Simulation summary

According to GGA-PBEsol, NiSi2 (Fm-3m, #225) (uniaxial [110] strain of -2%) has a mean atomic volume of 13 Å³ per atom. In experiments on unstrained NiSi2 (Fm-3m), the volume is 13.17 Å³/atom (diffraction). According to r²SCAN, PbSi7C8 (P3m1, #156) has an effective mass of electrons of 0.41 m_e. According to GGA-PBEsol, GaLiS2 (R-3m, #166) has a bulk modulus B of 62 GPa. According to HSE06@PBE, ordered MoSe0.5Te1.5 (P3m1, #156) has a computed smallest direct gap of 1.249 eV.